{"formula": "CuPt-type InGaP2", "xc": "PBE+D3(BJ)", "remark": "without LO-TO splitting", "highest zone-center phonon frequency [cm⁻¹]": 354, "measured": "InGaP2 (alloy, F-43m): highest zone-centre phonon 372 cm⁻¹ (infrared transmission)"}
{"formula": "In2Ag3Ge2", "sg": "C2/m", "xc": "PET-OMat-S (machine-learned potential)", "remark": "doubtful; without LO-TO splitting", "highest zone-center phonon frequency [cm⁻¹]": 153}
{"formula": "Ir4SiGe", "sg": "P-6m2", "xc": "MACE-MPA-0 (machine-learned potential)", "remark": "without LO-TO splitting", "highest zone-center phonon frequency [cm⁻¹]": 281}
{"formula": "MgAg2", "sg": "Immm, No. 71", "case": "-2.25% [001] uniaxial strain, lateral dimensions fixed", "xc": "EAM (force field)", "remark": "doubtful: it relaxed to a cell whose proportions differ from the given one's by over 8%; without LO-TO splitting", "highest zone-center phonon frequency [cm⁻¹]": 284}
{"formula": "Co3Fe", "sg": "Pm-3m", "xc": "DFT-PBE", "remark": "without LO-TO splitting", "highest zone-center phonon frequency [cm⁻¹]": 291}
{"formula": "HfSiC2", "sg": "P63mc, No. 186", "xc": "DFT-PBE", "remark": "without LO-TO splitting", "highest zone-center phonon frequency [cm⁻¹]": 799}
{"formula": "CdZnSe2", "sg": "P3m1, No. 156", "case": "biaxially strained by +0.5% in the (0001) plane", "xc": "WC", "remark": "without LO-TO splitting", "highest zone-center phonon frequency [cm⁻¹]": 212}
{"formula": "cubic SrTiO3", "sg": "Pm-3m, No. 221", "case": "biaxially strained by +1% in the (001) plane", "xc": "DFT-PBEsol", "remark": "without LO-TO splitting", "highest zone-center phonon frequency [cm⁻¹]": 534, "measured": "unstrained SrTiO3 (cubic perovskite, Pm-3m): highest zone-centre phonon 546 cm⁻¹ (earlier experimental reports)"}
{"formula": "SnSi9", "sg": "I-4m2, No. 119", "case": "+1% uniaxial strain parallel to [001]", "xc": "DFT-PBEsol", "remark": "without LO-TO splitting", "highest zone-center phonon frequency [cm⁻¹]": 489}
{"formula": "ErNbInC", "sg": "P63mc", "xc": "SevenNet-0 (machine-learned potential)", "remark": "without LO-TO splitting", "highest zone-center phonon frequency [cm⁻¹]": 465}
{"formula": "Na4BN2Cl", "sg": "P4/mmm, No. 123", "xc": "PET-OMat-S (machine-learned potential)", "remark": "without LO-TO splitting", "highest zone-center phonon frequency [cm⁻¹]": 1604}
{"formula": "SiGe", "sg": "P21/m", "xc": "DFT-PBEsol", "remark": "without LO-TO splitting", "highest zone-center phonon frequency [cm⁻¹]": 484, "measured": "Si0.5Ge0.5 (diamond-type random alloy, Fd-3m): highest zone-centre phonon 490 cm⁻¹ (film, 300 K, Raman scattering)"}